DFT results

| compound | symmetry | case | functional | remark | result | lab value |
|---|---|---|---|---|---|---|
| ilmenite NiO3Ti | - | Bi-on-Ti substitution, 1 in 8 | r2SCAN | not the ground state | substitutional energy 8.2 eV | - |
| L12 Pd3Ti | Pm-3m | vanadium-on-Ti substitution, 1 in 8 | PBEsol | doubtful | density of states within about 0.4 eV of the Fermi energy 0.552 states/eV per atom; M_tot per cell 1.845 μB | - |
| Fe6Ge4Sc | R-3m | Al-on-Ge substitution (10-fold site), 1 in 16 | PBEsol | not the ground state | density of states within about 0.4 eV of the Fermi energy 0.975 states/eV per atom; spin polarization around the Fermi energy -38.89 %; M_tot per cell 39.85 μB; maximum atom-resolved spin moment 1.806 μB | - |
| SnO2 | Fd-3m | - | HSE06 | - | atomic volume 15 Å^3/atom | SnO2 (P42/mnm): volume 11.92 Å³/atom (diffraction) |
| Heusler HfPd2Sn | Fm-3m | - | PBEsol | - | lowest zone-center optical phonon frequency (negative if imaginary) 90.50 cm-1 | - |
| HfIn2Se3 | P2_1/m | two-dimensional structure, 2 layers | HSE06 | - | calculated electronic band gap 0.8 eV | - |
| ordered Hg0.4Zn0.6Se0.2S0.4Te0.4 | Cm | - | PBEsol | - | atomic volume 26 Å^3/atom | - |
| Ag4Cu5 | Cm | Co substituting for Cu (site 2 of 5), 1 in 20 | LDA | doubtful: it includes the strain energy of another functional's geometry | substitutional energy 1.0 eV | - |
| AgCuGe2La(100) surface | I-4m2 | 6.4 Å film | LDA | doubtful: it includes the strain energy of another functional's geometry | surface energy γ 1.5 J m⁻² | - |
| HgS3Zn2 | R3m | Mg-on-Zn substitution (site 1 of 2), 1 in 8 | DD-RSH-CAM | - | calculated width of the largest electronic gap close to E_F 2.212 eV; calculated electronic gap between occupied and empty levels 2.212 eV | - |
| GeO6ScTa | P4_2nm | - | PBEsol | - | lowest zone-center optical phonon frequency (negative if imaginary) 75.68 cm-1 | - |
| CsF3Sn | Pnma | neutral F vacancy (site 2 of 3), 40-atom cell | PBEsol | - | M_tot per cell 1 μB; maximum atom-resolved spin moment 0.104 μB | - |
| O4TaTb(010) surface | C2/c | 10.9 Å film | HSE12 | - | magnetic moment 1.0 μB/atom | - |
| AlH6LiRb2 | P-3m1 | neutral Li vacancy, 60-atom cell, from the pure elements | PBEsol | - | formation energy 2.8 eV | - |
| Bi5InLa2 | Cmmm | Hg-on-In substitution, 1 in 4 | r2SCAN | - | a 9.660 Å; b-axis length 10.02 Å; lattice constant c 5.082 Å; average nearest-neighbor distance at the 12-coordinate dopant site 3.516 Å; volume change per atom -0.239 % | - |
| Ga3NAs2 | C2221 | neutral As vacancy (site 2 of 2), 24-atom cell, from the pure elements | PET-OMat-S (machine-learned potential) | - | formation energy 2.1 eV | - |